First-principles data

ordered Ga0.4Al0.6N (Imm2, no. 44), pressure: 5 GPa
functional: M06-SX
calculated band gap: 4.78 eV
lab value: Ga0.4Al0.6N (alloy, P63mc): band gap = 5.0 eV (film, 10 K, band-edge photoluminescence peak)

TaPtAl (F-43m), -2.4% uniaxial strain along [110]
functional: M06-2X
calculated band gap: 3.22 eV